Simulation summary

DFT-r2SCAN predicts that Rb3CuC4 [P63/mmc] has a net magnetic moment μ of 0.00 μ_B/atom.
DFT-r2SCAN predicts that CsCuF4 [I4/mcm] has a density of 3.84 g/cm3, an E_hull (compound itself excluded from the hull) of 47 meV per atom and a cohesive energy Ec of 3.46 eV per atom.
r2SCAN+rVV10 predicts that PbCdOF2 [Cmcm] has a heat of formation of -2.07 eV per atom.
DFT-r2SCAN gives PbZrF8 [P-4] a computed Eg^dir of 3.10 eV.
HSEsol predicts that SrZnHf2O6 [R3] has a computed band-gap energy of 5.26 eV.
DFT-r2SCAN predicts that WReB4 [P-6m2] has a net magnetic moment μ of 0.00 μ_B/atom.
DFT-PBE predicts that rhombohedral NdOF [R-3m] (remark: 4f moments left out) has a net magnetic moment μ of 0.00 μ_B/atom.
Experimentally, CrPO4 (Imma) has a volume of 11.74 Å³/atom (diffraction). r2SCAN+U gives β-CrPO4 a volume of 10.3 Å3/atom.
r2SCAN+U+rVV10 predicts that Mn6Ge11O28 [P-1] (remark: the magnetic order is undecided) has a maximum atomic magnetic moment μ_max of 4.20 Bohr magnetons, a μ_0M_s of 0.24 T and an energy of the lowest non-ferromagnetic order relative to the ferromagnetic state of -2 meV per magnetic atom.
DFT-r2SCAN predicts that Cs2Zn3Al3P6 [R32] (ISPIN = 1) has a volume of 22.6 Å3/atom.
r2SCAN+rVV10 predicts that Hf5Sn2Se12 [C2/m] has a volume of 29.3 Å3/atom.
r2SCAN+U gives Na2LaFeO6 [P21/m] a volume of 12.8 Å3/atom.